B6N5As in Cm, at 12 GPa; GFN1-xTB (tight binding); volume 6.9 Å³/atom
ordered Ta0.75Nb0.25SSe in P3m1, no. 156; PBEsol; theoretical band gap 0.00 eV
stishovite (SiO2) in P42/mnm; BKS (force field); energy relative to the P43212 structure -107.5 meV/atom
W6Mo in Fmmm, no. 69, (010) in-plane biaxial strain of +2%; GFN1-xTB (tight binding); volume 17.7 Å³/atom
SrAl2PbO6 in P4/mmm, no. 123; SevenNet-l3i5 (machine-learned potential) (remark: without LO-TO splitting); highest zone-center phonon frequency 648 cm-1
ordered Si2.5Ge0.5N4 in Cc, no. 9, shear strain of +4.5% between the [001] and [010] directions; AM05; theoretical smallest direct gap 4.177 eV
Ge2Sb2Se5 in Cm, +0.8% biaxial strain in the (010) plane; PBEsol; energy relative to the unstrained cell 0.864 meV/atom; mean in-plane stress, positive in tension 0.716 GPa
HfTa5C6 in P-3m1, no. 164; PET-OMAD-S (machine-learned potential); bulk modulus 294 GPa
CdS (cadmium monosulfide) in P63mc, no. 186; PBEsol; theoretical smallest direct gap 1.046 eV; vs measured: CdS (F-43m): band gap = 2.5 eV
CuIn in R-3m, no. 166; PBE (remark: doubtful); mean Fermi velocity 11.13 10⁵ m/s
ordered In0.8Ga0.2P0.2Sb0.8 in Cm, no. 8, (010) in-plane biaxial strain of +2%; PET-MAD-S 1.6+D3(BJ) (machine-learned potential); volume 31.9 Å³/atom
AlB5N6 in P-62m, no. 189; r2SCAN+D4; theoretical smallest direct gap 4.440 eV
ordered WS1.25Se0.75 in Pm, no. 6, 25% unlike-species pairs, Pm ordering; GFN1-xTB (tight binding); volume 17.6 Å³/atom
In6N5P in Cm, no. 8; HSE06; theoretical band gap 0.00 eV
RbVCl3 in P63/mmc, no. 194, ε_biax = +2.25% in the (0001) plane, all other strains zero; PBE; net magnetic moment 0.60 μB/atom
ordered W0.75Mo0.25S2 in P-6m2, no. 187, (0001) in-plane biaxial strain of -2.25%; GFN1-xTB (tight binding); volume 16.5 Å³/atom